| compound | space group | case | functional | remark | highest-frequency Γ mode without LO–TO splitting [cm⁻¹] | expt. |
|---|---|---|---|---|---|---|
| 3R-niobium disulphide | - | (0001) in-plane biaxial strain of +0.5% | optB88-vdW | without LO-TO splitting | 375 | unstrained NbS2 (3-layer polytype, R3m): highest zone-centre phonon = 450 cm⁻¹ (Raman spectroscopy) |
| MgCdHgS3 | No. 44 | - | r²SCAN | without LO-TO splitting | 346 | - |
| La2PSe | R-3m | - | PET-OMAD-S (machine-learned potential) | without LO-TO splitting | 246 | - |
| TiNiAl | P63/mmc | - | HISS | without LO-TO splitting | 361 | - |
| Sc2TiZn | No. 123 | - | r²SCAN | without LO-TO splitting | 224 | - |
| V7Cr | No. 139 | - | PBEsol | without LO-TO splitting | 286 | - |
| Ta2Cr | No. 129 | - | HSE06 | without LO-TO splitting | 330 | - |
| Hf2SnPtS8 | No. 12 | - | MACE-MPA-0 (machine-learned potential) | without LO-TO splitting | 323 | - |